First-principles data

r2SCAN meta-GGA gives N₂RbTa in R-3m a net magnetic moment μ of 0.0 Bohr magnetons per atom.
r2SCAN+rVV10 gives NaMn2SbTe in P3m1 a net magnetic moment μ of 0.0 Bohr magnetons per atom.
r2SCAN meta-GGA predicts that Eu2O2S in P-3m1 has a net magnetic moment μ of 2.4 Bohr magnetons per atom.
r2SCAN meta-GGA predicts that PtScZn in Cmcm has a net magnetic moment μ of 0.0 Bohr magnetons per atom.
r2SCAN meta-GGA gives CaO₂ in P6₃/mmc a net magnetic moment μ of 0.0 Bohr magnetons per atom.
r2SCAN meta-GGA gives CoNiS₄ in P2/m a net magnetic moment μ of 0.5 Bohr magnetons per atom.
optB88-vdW gives As2Se2S in Cmc21 a net magnetic moment μ of 0.0 Bohr magnetons per atom.
r2SCAN+U gives LaNiO₆Re in P2₁/m a net magnetic moment μ of 0.0 Bohr magnetons per atom.
r2SCAN meta-GGA predicts that FeMnSn₄ in I422 has a net magnetic moment μ of 0.0 Bohr magnetons per atom.
r2SCAN meta-GGA predicts that CN₂Ta₆ in P312 has a net magnetic moment μ of 0.0 Bohr magnetons per atom.
r2SCAN meta-GGA predicts that FeGd₃O₆ in Cmc2₁ has a net magnetic moment μ of 1.6 Bohr magnetons per atom.
DFT (PBE) gives AgSbO3 in Fd-3m a net magnetic moment μ of 0.0 Bohr magnetons per atom.
r2SCAN+U gives NaO₆SiV₂ in Cc a net magnetic moment μ of 0.3 Bohr magnetons per atom.
r2SCAN+rVV10 gives Cu₂LiSe₄Ta in I-42m a net magnetic moment μ of 0.0 Bohr magnetons per atom.
r2SCAN+rVV10 gives Br₅KLi₄ in Cmc2₁ a net magnetic moment μ of 0.0 Bohr magnetons per atom.
As measured, SbTeU (P4/nmm) has a saturation moment per atom of 0.6433 μB (2 K, vibrating-sample magnetometry). r2SCAN meta-GGA gives SbTeU in P4/nmm (remark: the magnetic order is undecided) a net magnetic moment μ of 0.9 Bohr magnetons per atom.
When CrNiP (Pnma) is measured, the net moment is 0.272 μB/atom (with 9.7% by weight of a second CrNiP phase, at 4.2 K, from an Arrott plot of magnetisation, on a polycrystal). r2SCAN meta-GGA gives CrNiP in Pnma a net magnetic moment μ of 1.0 Bohr magnetons per atom.
r2SCAN+rVV10 gives ScPdP in F-43m a net magnetic moment μ of 0.0 Bohr magnetons per atom.
DFT (PBEsol) gives O₃VZn in Cmcm a net magnetic moment μ of 0.0 Bohr magnetons per atom.
r2SCAN meta-GGA gives La₂Ni₂O₅ in Pbam a net magnetic moment μ of 0.0 Bohr magnetons per atom.
DFT (PBEsol) predicts that F₈HgLu₂ in C2/m has a net magnetic moment μ of 0.0 Bohr magnetons per atom.
r2SCAN+U predicts that CsF₆FeZn in Imma has a net magnetic moment μ of 0.0 Bohr magnetons per atom.
r2SCAN meta-GGA predicts that ZnPt(CN)2 in I4/mmm has a net magnetic moment μ of 0.0 Bohr magnetons per atom.
HSE06 hybrid DFT predicts that Hf₂O₁₁Sr₂Ta₂ in P-1 has a net magnetic moment μ of 0.0 Bohr magnetons per atom.
r2SCAN meta-GGA gives YScH4 in P4/mmm a net magnetic moment μ of 0.0 Bohr magnetons per atom.
r2SCAN meta-GGA gives P₃Ru in P-1 a net magnetic moment μ of 0.0 Bohr magnetons per atom.
DFT (PBE) gives BrI₃Pb₃S in P2₁/m a net magnetic moment μ of 0.0 Bohr magnetons per atom.
r2SCANh predicts that Ba₂F₂Se in P-3m1 has a net magnetic moment μ of 0.0 Bohr magnetons per atom.
r2SCAN meta-GGA predicts that Co₂Li₁₁N₇ in P1 has a net magnetic moment μ of 0.0 Bohr magnetons per atom.
r2SCAN+U predicts that F₄NiRb in P-62m has a net magnetic moment μ of 0.0 Bohr magnetons per atom.
DFT (PBE) gives HoS₂ in P2₁/c (remark: 4f moments left out) a net magnetic moment μ of 0.0 Bohr magnetons per atom.
r2SCAN meta-GGA gives BiIrSe in Pmn2₁ a net magnetic moment μ of 0.0 Bohr magnetons per atom.